DFT results

formula, symmetry, system, theory, remark, result, experiment
ZnWO4, P2/c, -, PBEsol, -, lattice constant a 4.671 Å; lattice constant b 5.717 Å; lattice constant c 4.927 Å, "a = 4.684, b = 5.71, c = 4.922 Å (monoclinic wolframite, powder, diffraction, on the paper's own axes)"
Al₂CuCo, Cmmm, "lithium incorporated on the copper sublattice (next to 6 Al and 4 Co), 1 out of 9", LDA, -, lattice constant a 4.921 Å; lattice constant b 8.387 Å; lattice constant c 7.942 Å; mean distance from the doped site to its 10 nearest neighbours 2.430 Å; change in volume per atom 0.076 %, -
InTe, I4/mcm, "bromine incorporated on the tellurium sublattice, 1 out of 16", PBEsol, doubtful, lattice constant a 8.231 Å; lattice constant c 7.085 Å, -
Cu3Al5, Pm, "Ag substituting for Cu (next to 9 Al and 3 Cu), 16.7% Ag", PBE, -, lattice constant a 4.631 Å; lattice constant b 2.816 Å; lattice constant c 9.270 Å; mean distance from the doped site to its 12 nearest neighbours 2.782 Å; change in volume per atom 3.005 %, -
FeCoB2, P21/m, -, PBE, -, lattice constant a 3.956 Å; lattice constant b 3.010 Å; lattice constant c 5.272 Å; density 7.215 g/cm³; mean distance to the nearest neighbour 1.958 Å; β of the conventional cell 90.69 °, -
Sb2Se3, Pnma, -, PBE+D3(BJ), -, lattice constant a 11.68 Å; lattice constant b 3.988 Å; lattice constant c 11.32 Å; density 6.051 g/cm³; mean distance to the nearest neighbour 2.691 Å; mean spacing of the layers 5.839 Å, "a = 11.68 Å (300 K, on the paper's own axes), density 5.81 g/cm³ (orthorhombic, 298 K)"
SnTaS₄, -, two-dimensional crystal, PBEsol, -, lattice constant a 3.483 Å; lattice constant b 6.448 Å; mean distance to the nearest neighbour 2.479 Å; height between the outermost atoms 2.884 Å; mean distance from S to its 3 nearest neighbours 2.531 Å, -
Hf4N3, I4/mmm, -, r2SCAN, -, lattice constant a 4.515 Å; lattice constant c 9.088 Å; density 13.55 g/cm³; mean distance to the nearest neighbour 2.225 Å; shortest distance between two atoms 2.181 Å, -